DFT results

Within r2SCAN, tetragonal Au2Cu3 (No. 139) (at p = 3 GPa) is found to have a frequency of the lowest Γ-point optical mode (negative values denote imaginary frequencies) of 82.45 cm⁻¹.

Within PBEsol, rhombohedral Sc3In2Al2N7 (No. 166) ((0001) plane strained biaxially by -1%) is found to have a frequency of the lowest Γ-point optical mode (negative values denote imaginary frequencies) of 75.52 cm⁻¹.

Within SCAN, tetragonal ZnNiGaAl (No. 99) is found to have an E_f of -0.22 eV atom⁻¹.

Within r²SCAN+D3(BJ), Hf2ZrS2Se4 (C2/m) (-2% biaxial strain in the (001) plane) is found to have a frequency of the lowest Γ-point optical mode (negative values denote imaginary frequencies) of 55.70 cm⁻¹.

Within rVV10, monoclinic Y2H2SeS3 (No. 6) (uniaxially strained by -1.5% along [010]) is found to have a frequency of the lowest Γ-point optical mode (negative values denote imaginary frequencies) of 60.80 cm⁻¹.

When unstrained Sc2Si2O7 (C2/m) is measured, the volume is 11.47 Å³/atom (diffraction). thortveitite (Sc2Si2O7) ((001) plane strained biaxially by +1.2%) was studied in SevenNet-l3i5 (machine-learned potential), where its cell volume per atom equals 12.0 Å^3/atom.

tetragonal BeCuAuSiSe4 (No. 82) was studied in optPBE-vdW, where its cell volume per atom equals 21.9 Å^3/atom.

tetragonal Ba2TaSnO6 (No. 123) (at p = 16 GPa) was studied in HSE03, where its theoretical energy gap equals 0.00 eV.

Within PBEsol+D3(BJ), tetragonal LaAgAl6 (No. 123) is found to have a density of states within about 0.2 eV of the Fermi energy of 0.277 states/eV per atom.

monoclinic Mg2Zn2SnGeO8 (No. 12) was studied in MACE-MPA-0+D3(BJ) (machine-learned potential), where its polycrystalline shear wave velocity equals 3.588 km/s and its Debye temperature (elastic) equals 534.5 K.

Within LDA, D022-Mn3Ga (I4/mmm) is found to have a cell volume per atom of 11.3 Å^3/atom.

orthorhombic ScSn2TaO6 (No. 38) was studied in PBEsol, where its cell volume per atom equals 13.6 Å^3/atom.

Co2ZnSn (Fm-3m) (+2.4% biaxial strain in the (110) plane, other dimensions held) was studied in PBEsol, where its frequency of the lowest Γ-point optical mode (negative values denote imaginary frequencies) equals 151.1 cm⁻¹.

Within PBEsol, hexagonal Rh2Sb (No. 194) is found to have a phonon-induced electrical resistivity parallel to the basal plane at 300 K of 29.71 μΩ cm, a c-axis ρe-ph at 300 K of 44.20 μΩ cm, a λ of 0.516 and an electron mean free path at 300 K of 3.525 nm.

When MgMoO4 (monoclinic, C2/m) is measured, the formation enthalpy is -1400.4 kJ/mol (298 K). tetragonal MgMoO4 (No. 141) was studied in r2SCAN (remark: doubtful: it includes the strain energy of another functional's geometry), where its E_f equals -2.45 eV atom⁻¹.

Within PET-OMat-S (machine-learned potential), tetragonal Ba4MnZn3Ge4 (No. 121) is found to have a VRH shear modulus G of 19.53 GPa, a Young's modulus E in the Hill approximation of 49.01 GPa, a second-order elastic constant C11 of 71.98 GPa, a second-order elastic constant C12 of 11.38 GPa, a second-order elastic constant C13 of 21.79 GPa and a second-order elastic constant C33 of 47.84 GPa.

Within SevenNet-l3i5 (machine-learned potential), orthorhombic Ga2TaNbO8 (No. 65) is found to have a VRH shear modulus G of 83.16 GPa, a Young's modulus E in the Hill approximation of 216.1 GPa, a Poisson's ratio (Hill) of 0.299, a polycrystalline longitudinal elastic wave velocity vl of 6.636 km/s, a polycrystalline shear wave velocity of 3.551 km/s and a Debye temperature (elastic) of 525.3 K.

tetragonal LuAlSi (No. 109) was studied in r2SCAN, where its ρ_calc equals 6.637 g/cc, its ⟨dNN⟩ equals 2.583 Å, its lattice constant a equals 3.993 Å, its length of lattice vector c equals 14.44 Å and its average distance from the Lu site to its 12 nearest neighbors equals 3.089 Å.

Within MACE-MPA-0 (machine-learned potential), trigonal NbHf2SiC4 (No. 156) is found to have a cell volume per atom of 14.4 Å^3/atom.

tetragonal YGeS (No. 129) was studied in r2SCAN, where its E_f equals -1.55 eV atom⁻¹.

Within SevenNet-0 (machine-learned potential), BaSnF6 (R-3m) (+1% uniaxial strain along [11-20]) is found to have a cell volume per atom of 16.0 Å^3/atom.

Within HSE06, Ca4Ir2InGaN2 (I4/mmm) (remark: doubtful: the cell and its end members may not have kept one structure) is found to have an alloy formation enthalpy from the P4/mmm parent compounds Ca2IrInN and Ca2IrGaN of 2.299 meV/atom.

Measurements on unstrained YVO4 (I41/amd) find an optical gap of 3.7 eV (powder, 295 K, inflection point of the photoluminescence excitation edge). scheelite-type YVO4 (No. 88) (uniaxially strained by +2% along [001]) was studied in PBE0, where its theoretical energy gap equals 5.17 eV.

Within HSE06, Ga2Si2O7 (Fd-3m) (on the lattice of In2Si2O7) is found to have a ⟨dNN⟩ of 1.871 Å and an average distance from the Ga site to its 2 nearest neighbors of 2.038 Å.